PBEsol+DMFT at 600 K with no U on the anions, paramagnetic, at long wavelengths run on Bi2Fe4O9 (Pbam) finished: static electronic refractive index (DFT+DMFT) = 2.191
PBEsol+DMFT at 600 K with no U on the anions, paramagnetic, at long wavelengths run on iron vanadate-II, double counting: following, bands: pbesol, kelvin: 600, wavelength: 633 finished: static electronic refractive index (DFT+DMFT) = 2.281
r²SCAN+DMFT at 600 K with no U on the anions, paramagnetic, at long wavelengths run on orthorhombic chromium vanadate (Cmcm) finished: static electronic refractive index (DFT+DMFT) = 2.346
PBEsol+DMFT at 600 K with no U on the anions, paramagnetic, at long wavelengths run on Na2CoGeO4 (Pmn21) finished: static electronic refractive index (DFT+DMFT) = 1.776
r²SCAN+DMFT at 600 K with no U on the anions, paramagnetic, at long wavelengths run on wolframite nickel tungstate finished: static electronic refractive index (DFT+DMFT) = 2.31
r²SCAN+DMFT at 600 K with U = 9 eV and no U on the anions, paramagnetic, at long wavelengths run on Ca2V3O8 (C2/m), u: 9.0, double counting: following, bands: r2scan, kelvin: 600, wavelength: 633 finished: static electronic refractive index (DFT+DMFT) = 2.38
PBEsol+DMFT at 600 K with a U on the anions, paramagnetic, at long wavelengths run on CoP2O7 (P21/c), double counting: following, bands: pbesol, kelvin: 600, wavelength: 633 finished: static electronic refractive index (DFT+DMFT) = 2.168
PBEsol+DMFT at 600 K with no U on the anions, paramagnetic, at long wavelengths run on Ba2Mn2O5 (Ama2), double counting: following, bands: pbesol, kelvin: 600, wavelength: 633 finished: static electronic refractive index (DFT+DMFT) = 2.44
r²SCAN+DMFT at 600 K with no U on the anions, paramagnetic, at long wavelengths run on Ni5(SeO3)4Br2 (P-1) finished: static electronic refractive index (DFT+DMFT) = 1.98
r²SCAN+DMFT at 600 K with no U on the anions, paramagnetic, at long wavelengths run on beta′-lithium nickel phosphate finished: static electronic refractive index (DFT+DMFT) = 1.72; vs experiment: LiNiPO4 (Pnma): refractive index = 1.709 (single crystal, at 632.8 nm, middle principal value, Brewster angle)
PBEsol+DMFT at 600 K with no U on the anions, paramagnetic, at long wavelengths run on CoCrO4 (Cmcm) finished: static electronic refractive index (DFT+DMFT) = 2.559
PBEsol+DMFT at 600 K with no U on the anions, paramagnetic, at long wavelengths run on RbYMnWO6 (P21) finished: static electronic refractive index (DFT+DMFT) = 2.165